* scandium gallium aluminum nitride ScGaAlN3 in I4mm, tetragonal: PBEsol formation energy -1.1 eV per atom
* ordered Na0.5Li1.5SrS2 in Cm, monoclinic, at the lattice parameters of NaLi3Sr2Se4: DD-RSH-CAM calculated smallest direct gap 5.003 eV
* sodium lithium telluride NaLiTe in P4/nmm, tetragonal: rSCAN volume 25 Å³ per atom; vs lab value: NaLiTe (Pnma): volume = 25.07 Å³/atom (diffraction)
* barium platinum hydride Ba2PtH4 in I4/mmm, tetragonal: LDA electron effective mass 0.50 electron masses
* intermetallic BaCu2Al in R-3m, rhombohedral: MS0 formation energy -0.2 eV per atom
* ordered ZrSi0.5Ge0.5O4 in I-4m2, tetragonal, +2% biaxial strain in (110), no Poisson relaxation: HSE06 calculated band gap 6.2 eV
* anti-Ruddlesden-Popper Sr4Sb2O in I4/mmm: PBEsol density 4.883 g/cm³, mean distance to the nearest neighbour 2.824 Å, lattice constant a 4.925 Å, lattice constant c 17.10 Å, mean distance from the Sr site to its first shell of neighbours 2.600 Å
* calcium metatantalate in C2/m, monoclinic: r2SCAN volume 14 Å³ per atom; vs lab value: CaTa2O6 (Pnma): volume = 12.41 Å³/atom (diffraction)
* BaSrZnGe in R3m: PET-OMat-S (machine-learned potential) bulk modulus 21 GPa
* intermetallic PdAu2In in F-43m, cubic: r2SCAN density 14.57 g/cm³, mean distance to the nearest neighbour 2.834 Å, lattice constant a 6.545 Å, shortest distance from Au to another atom 2.834 Å
* intermetallic MgIrAgAl in F-43m, cubic: r2SCAN (remark: without LO-TO splitting) highest zone-center phonon 311 cm⁻¹
* L12-ordered Ni3Co, biaxially strained by +1.6% in the (001) plane: r2SCAN+rVV10 (remark: doubtful: the cells may be in different spin or electronic states, so their differences needn't come from the stated change) magnetic moment 1.0 μB per atom; vs lab value: unstrained Co0.25Ni0.75 (alloy, fcc, Fm-3m): saturation moment per atom = 0.876 μB (298 K)
* ordered Sc0.2In0.6Al0.2N in R3m, rhombohedral, +3% [1-100] uniaxial strain: PBEsol lowest optical phonon at the zone centre (negative if imaginary) 52.65 cm⁻¹
* CrWCl4F2 in P-1, triclinic: MVS density of states within about 0.4 eV of the Fermi level 0.486 states/eV per atom, spin polarisation near the Fermi level -35.71 %, largest spin moment on one atom 3.359 μB
* KLaSeTe in R3m, rhombohedral: LDA hole mass (harmonic mean over directions) 0.526 m_e
* WMoS3Se in P3m1: PET-MAD-S 1.6+D3(BJ) (machine-learned potential) (remark: without LO-TO splitting) highest zone-center phonon 438 cm⁻¹
* pyrite-type zinc peroxide: PET-OMat-S (machine-learned potential) lowest optical phonon at the zone centre (negative if imaginary) 118.6 cm⁻¹
* ordered Ge0.2Si0.8 in R-3m, rhombohedral: GFN1-xTB (tight binding) volume 22 Å³ per atom
* ordered LaPtSb0.5As0.5 in C2/m, monoclinic: vdW-DF-cx volume 24 Å³ per atom
* 4H-zinc sulfide, -1% [11-20] uniaxial strain: PBEsol (remark: without LO-TO splitting) highest zone-center phonon 339 cm⁻¹; vs lab value: unstrained ZnS (F-43m): highest zone-centre phonon = 277.5 cm⁻¹ (16 K, Raman scattering)
* SrSnSSe in Pmm2: TASK calculated smallest direct gap 0.605 eV
* AgCuHgSnS4 in I-4: r2SCAN lattice constant a 5.737 Å, lattice constant c 11.14 Å, density 5.604 g/cm³, mean distance to the nearest neighbour 2.378 Å
* ordered Sr0.5Ca0.5S in R-3m, rhombohedral, biaxially strained by +2% in the (10-10) plane: PET-MAD-S 1.6 (machine-learned potential) volume 26 Å³ per atom
* barium nickel bromide BaNiBr6 in R-3m, rhombohedral: HSE06 elastic constant C44 8.94 GPa, Poisson's ratio (Hill average) 0.276, longitudinal speed of sound in a polycrystal 1.966 km/s, transverse speed of sound in a polycrystal 1.094 km/s, elastic Debye temperature 115.0 K
* Ge2N2O in Cmc21, orthorhombic, +3% [010] uniaxial strain: PBEsol (remark: without LO-TO splitting) highest zone-center phonon 881 cm⁻¹
* LaTlSSe in P-6m2: HSE06 calculated smallest direct gap 2.989 eV
* intermetallic TiNi2Cu in P4/mmm, tetragonal: MACE-MPA-0 (machine-learned potential) volume 12 Å³ per atom
* TeSeO4 in Pmc21, orthorhombic: rVV10 calculated band gap 3.1 eV
* intermetallic LaAg3Au in Imm2, orthorhombic: LDA (remark: doubtful: it includes the strain energy of another functional's geometry) energy of mixing from LaAu4 and LaAg4 in the I4/mmm structure -23.06 meV/atom
* NaAg3Cl3Br in P4/mmm: PBEsol electron effective mass 0.25 electron masses
* ordered AgInS1.5Se0.5 in C2, monoclinic: r2SCAN+SOC electron effective mass 0.11 electron masses
* kesterite Cu2ZnSnSe4 in I-4, +1% biaxial strain in the (100) plane: PBEsol (remark: without LO-TO splitting) highest zone-center phonon 220 cm⁻¹; vs lab value: unstrained Cu2ZnSnSe4 (I-4): highest zone-centre phonon = 236 cm⁻¹ (powder, Raman)